Within DFT-PBEsol, Ga4InN5 in R3m (+3% biaxial strain in the (0001) plane) is found to have a calculated Eg (direct) of 0.687 eV. As measured, Ga4InN5 (alloy, P63mc) has a band gap of 2.66 eV (film, 45 nm, band-edge photoluminescence peak).
Within DFT-PBE, InGa3AlN5 in P1 (P1 order with 80% unlike pairs) is found to have an electron band mass of 0.15 m_e.
Within DFT-r2SCAN, ScLa3N in Pm-3m (remark: doubtful: it includes the strain energy of another functional's geometry) is found to have a heat of formation of -0.6 eV atom⁻¹.
BaAg2TiSe4 in I222 (+2% biaxial strain in the (001) plane) was studied in DFT-PBEsol, where its atomic volume equals 27 Å³ per atom.
Within DFT-PBEsol, TiSi2O6 in C2 (+0.8% biaxial strain in the (001) plane) is found to have a strain energy per atom of 0.094 meV/atom and an average in-plane stress (tensile positive) of 0.477 GPa.
GaAlIn2O6 in R3 was studied in mBJ, where its electron band mass equals 0.31 m_e.
PdIr2 in I4/mmm (-3% uniaxial strain along [001]) was studied in DFT-PBE (remark: without LO-TO splitting), where its top zone-centre optical mode equals 198 cm-1.
CdSnO2 in P4/nmm was studied in PW91, where its electronic density of states near the Fermi level (within about 0.2 eV) equals 0.180 states/eV per atom.
InGaS3 in C2/m (+1% biaxial strain in the (001) plane) was studied in GLLB-SC, where its calculated Eg (direct) equals 1.894 eV. In the lab, unstrained InGaS3 (P61) shows a band gap of 2.73 eV (imaging spectroscopic ellipsometry).
Within DFT-r2SCAN, Hf3Ge2 in P4/mbm (+2.4% uniaxial strain along [110]) is found to have an atomic volume of 19 Å³ per atom.
Zr2Hf3N5 in R-3m (-1.5% biaxial strain in the (0001) plane) was studied in SCAN, where its electronic density of states near the Fermi level (within about 0.2 eV) equals 0.317 states/eV per atom.
Within PET-OMat-S (machine-learned potential), ZnMnCa in P4/nmm is found to have a heat of formation of 0.0 eV atom⁻¹.
AlGaN2 in P3m1 (+0.5% uniaxial strain along [1-100]) was studied in DFT-PBEsol, where its lowest q = 0 optical phonon frequency ν_opt (minus sign if imaginary) equals 181.1 cm-1.
Within r2SCAN+rVV10, HgMgSe2 in R3m (remark: doubtful: it includes the strain energy of another functional's geometry) is found to have a heat of formation of -0.8 eV atom⁻¹.
Within DFT-HSE06, Si is found to have a calculated energy gap of 1.3 eV. As measured, it has a band gap of 1.11 eV (cubic).
Within DFT (LDA), L10 CuNi in P4/mmm (+4.5% biaxial strain in the (100) plane) (remark: doubtful) is found to have an electronic density of states near the Fermi level (within about 0.2 eV) of 1.112 states/eV per atom.
GeBi2Se4 in R-3m was studied in rev-vdW-DF2, where its volumetric mass density equals 7.453 g/cm³ and its average nearest-neighbor distance ⟨dNN⟩ equals 2.814 Å.
TiScSnLaO6 in F-43m was studied in SevenNet-0 (machine-learned potential), where its lowest q = 0 optical phonon frequency ν_opt (minus sign if imaginary) equals -222.7 cm-1.
Within PET-MAD-S 1.6 (machine-learned potential), AgLiCl2 in I4_1/amd is found to have a bulk modulus K of 41 GPa.
Within DFT (LDA), Mg2SSe in P-4m2 (-1% biaxial strain in the (001) plane) is found to have a mean electronic dielectric constant ε∞ of 4.470, a static refractive index n(0) averaged over directions of 2.114 and a linear birefringence (e-ray index minus o-ray index) of 0.005.
PtTaGe in P4/nmm (at 6 GPa) was studied in DFT-r2SCAN, where its volume strain εV equals -3.488 %.
YGe2NbO8 in I-4 (+1% uniaxial strain along [100]) was studied in DFT-PBEsol, where its calculated Eg (direct) equals 2.907 eV.
TiLiC2O6 in R32 was studied in DFT-PBE, where its atomic volume equals 10 Å³ per atom.
NiCoRuSi6 in P3m1 (at 1.5 GPa) was studied in DFT-PBEsol, where its a equals 3.818 Å, its c equals 9.516 Å, its volumetric mass density equals 5.351 g/cm³, its average nearest-neighbor distance ⟨dNN⟩ equals 2.313 Å, its minimum distance from Ni to its nearest neighbors equals 2.329 Å and its distance from Ni to its farthest first-shell neighbor equals 2.350 Å.
Within DFT-PBEsol, Ni3Si2 in P-6m2 is found to have an atomic volume of 12 Å³ per atom.
B1 LaSb was studied in DFT-PBE, where its bulk modulus K equals 52 GPa. Measurements on it find a bulk modulus of 71.5 GPa (powder, high-pressure X-ray diffraction).
SnGe in F-43m was studied in revTPSS, where its heat of formation equals 0.0 eV atom⁻¹.
Cr2CdTe4 in Fd-3m was studied in SevenNet-l3i5 (machine-learned potential), where its heat of formation equals -0.3 eV atom⁻¹.
Within DFT-PBEsol, GaInN2 in Pmn2_1 is found to have an electron band mass of 0.05 m_e.
Within DFT-PBEsol, FeCoPdCu in Pmmm is found to have a distance from Pd to its farthest first-shell neighbor of 2.635 Å.
Within HSEsol, Cu2ZnSnS4 in Pmn21 is found to have a calculated energy gap of 1.2 eV.
Within DFT-r2SCAN, V3LiRb2F12 in R-3m is found to have a largest local spin magnetic moment μ_spin of 1.870 Bohr magnetons.